DFT-r2SCAN run on CaGe in Cmcm, no. 63, +3% biaxial strain in the (001) plane finished: D(E) averaged from about 0.2 eV below to about 0.2 eV above EF = 0.383 states/eV per atom, elastic strain energy = 14.46 meV atom⁻¹, average in-plane stress (tensile positive) = 3.005 GPa
SevenNet-0+D3(BJ) (machine-learned potential) run on CdAsO2Cl in P21/m finished: lowest q = 0 optical phonon frequency ν_opt (minus sign if imaginary) = -149.2 cm-1
DFT-HSE06 run on Ge5Sb3 in Pm-3m, no. 221 finished: calculated band gap = 0.00 eV
DFT-PBEsol run on LiCa2PO in P4/mmm, no. 123 finished: CBM effective mass = 0.18 mₑ
DFT-r2SCAN run on Al5AsSb4 in R3m, at 1.5 GPa (remark: without LO-TO splitting) finished: highest-frequency Γ mode without LO–TO splitting = 368 cm-1
evGW0@PBEsol run on AlSiP in P3m1, no. 156, -4.5% uniaxial strain along [0001] finished: calculated smallest valence-to-conduction band gap at the same k-point = 2.044 eV
DFT-HSE06 run on K3H2F in Immm, no. 71 finished: CBM effective mass = 0.66 mₑ
rMS-RPBEl run on Pb5SnS5Te in P3m1, no. 156, -3% biaxial strain in the (11-20) plane finished: D(E) averaged from about 0.4 eV below to about 0.4 eV above EF = 0.068 states/eV per atom
DFT-PBEsol run on KPbSb in P63mc, no. 186 finished: bulk modulus B0 = 20 GPa
SevenNet-0 (machine-learned potential) run on LiSn2Br5 in P-1, no. 2, on the lattice of LiSn2Cl5 (remark: without LO-TO splitting) finished: highest-frequency Γ mode without LO–TO splitting = 314 cm-1
r2SCAN+D3(BJ) run on gallium telluride in R-3m, no. 166 (remark: without LO-TO splitting) finished: highest-frequency Γ mode without LO–TO splitting = 290 cm-1; vs lab value: GaTe (monoclinic layered, C2/m): highest zone-centre phonon = 283 cm⁻¹ (single crystal, 300 K, micro-Raman)
DFT-r2SCAN run on ordered Mg0.2Zn0.8S in I-4, no. 82 finished: calculated band gap = 2.96 eV